DFT results

At the WC level, MgZnO2 [Pmmn] (-0.75% equibiaxial strain in (100)) shows a calculated band gap of 2.41 eV. Experimentally, MgZnO2 (alloy, P63mc) has a band gap of 4.5 eV (film).
At the PBEsol level, CuNiGe3O8 [Cm] ((100)-plane biaxial strain: -2.25%, cell clamped out of plane) shows a lowest optical phonon at the zone centre (negative if imaginary) of 153.1 cm⁻¹.
At the MACE-MPA-0 (machine-learned potential) level, MgCuN [P42/mmc] shows a volume of 12.7 Å³ per atom.
At the PET-OMat-S (machine-learned potential) level, La2CdCu [Amm2] shows a lowest optical phonon at the zone centre (negative if imaginary) of 61.75 cm⁻¹.
At the BLYP level, elpasolite CABB (pressure: 4 GPa) shows a calculated smallest direct gap of 2.368 eV. As measured, Cs2AgBiBr6 (Fm-3m) has a smallest direct gap of 2.5 eV (film, optical absorption).
According to r²SCAN, CdZn3Se3Te [P3m1] has a formation energy of -0.72 eV per atom.
According to DD-RSH-CAM, Ba2P2O7 (dibarium diphosphate) [C2/m] has a calculated band gap of 9.04 eV.
At the PBEsol level, MgTi4SnC2 [P-6m2] shows an elastic constant C33 of 219.5 GPa, an elastic constant C44 of 48.71 GPa, a Poisson's ratio (Hill average) of 0.248, a longitudinal speed of sound in a polycrystal of 6.589 km/s, a transverse speed of sound in a polycrystal of 3.812 km/s and an elastic Debye temperature of 512.3 K.
At the r²SCAN level, PtNiSi [P3m1] (+2.4% uniaxial strain along [1-100]) shows a mean transverse strain of -0.938 %.
At the r²SCAN level, In6GaP2As5 [R3m] (remark: without LO-TO splitting) shows a highest zone-center phonon frequency of 328 cm⁻¹.
According to rev-vdW-DF2, TaCo2Al2 [Fmmm] has a density of states within about 0.4 eV of the Fermi level of 0.826 states/eV per atom, a spin polarisation near the Fermi level of -43.03 % and a largest spin moment on one atom of 1.348 μB.
According to HSE06, Cs2RbNi3H9 [R-3m] has a calculated band gap of 0.00 eV.
According to rVV10, 1T-vanadium(IV) sulfide (under uniaxial strain of -1.2% in the [11-20] direction) has a volume of 17.6 Å³ per atom.
At the MS1 level, Sn3Pb3Si2 [P3m1] shows a density of states within about 0.2 eV of the Fermi level of 0.202 states/eV per atom.
At the PBEsol level, Y2ZnPt3 [R-3m] shows an elastic constant C33 of 265.6 GPa, an elastic constant C44 of 37.91 GPa, a Poisson's ratio (Hill average) of 0.316, a longitudinal speed of sound in a polycrystal of 4.354 km/s, a transverse speed of sound in a polycrystal of 2.256 km/s and an elastic Debye temperature of 287.0 K.
According to r²SCAN, Y2PtIn [P4/mmm] has a density of 8.489 g/cm³, a mean distance to the nearest neighbour of 3.084 Å, a lattice constant a of 3.564 Å, a lattice constant c of 7.512 Å and a mean distance from the Pt site to its 8 nearest neighbours of 3.020 Å.
At the DD-PBE0+SOC level, Na4BeAs2 [R-3m] shows a calculated band gap of 1.54 eV.
At the rSCAN level, RbCu3TeSe [P3m1] shows a formation energy of -0.41 eV per atom.
According to PBEsol, Hf2AuB2 [Cmmm] has a formation energy of -0.80 eV per atom.
At the HSE06 level, RhCu2Ga [P4/mmm] shows a formation energy of -0.42 eV per atom.
At the r²SCAN level, CaZnGa4O8 [F-43m] shows an energy of mixing from ZnGa2O4 and CaGa2O4 in the Fd-3m structure of 17.35 meV/atom.
At the HSE06 level, NiAu4Cu2 [I4/mmm] shows a calculated band gap of 0.00 eV.
According to r²SCAN, Sr7MgSi4 [P-43m] has a hole mass (harmonic mean over directions) of 0.772 m_e.
According to MS-PBEl, TaAu [P4/nmm] has a volume of 17.2 Å³ per atom.
According to r2SCAN-L, TiAg3 [P6_3/mmc] (-1% equibiaxial strain in (0001)) has a density of states within about 0.2 eV of the Fermi level of 0.850 states/eV per atom, a spin polarisation near the Fermi level of 38.80 % and a largest spin moment on one atom of 1.047 μB.
At the r²SCAN level, NbCu2 [I4/mmm] (in the unit cell of NbPt2) shows a calculated band gap of 0.00 eV.
According to PBEsol, K2BaPtO4 [I-4m2] has a formation energy of -1.49 eV per atom.
At the PBEsol level, HgZn2S3 [R3m] shows a bulk modulus of 71 GPa.
At the PBEsol level, Ce2O2Te (cerium oxytelluride) [P-3m1] shows a density of states within about 0.2 eV of the Fermi level of 2.320 states/eV per atom, a spin polarisation near the Fermi level of 91.87 % and a largest spin moment on one atom of 0.763 μB.
According to PBEsol, GaAl3N4 [I-42m] has an elastic constant C33 of 283.1 GPa, an elastic constant C44 of 171.9 GPa, a Poisson's ratio (Hill average) of 0.256, a Vickers hardness (empirical estimate) of 17.46 GPa, a longitudinal speed of sound in a polycrystal of 9.373 km/s and a transverse speed of sound in a polycrystal of 5.370 km/s.
At the PET-OMAD-S (machine-learned potential) level, chalcopyrite ZnSiSb2 shows a bulk modulus of 52 GPa.
At the r²SCAN level, low-pressure magnesium boronitride (under uniaxial strain of +3% in the [1-100] direction) shows a volume of 12.5 Å³ per atom. Experimentally, unstrained Mg3BN3 (P63/mmc) has a volume of 12.46 Å³/atom (diffraction).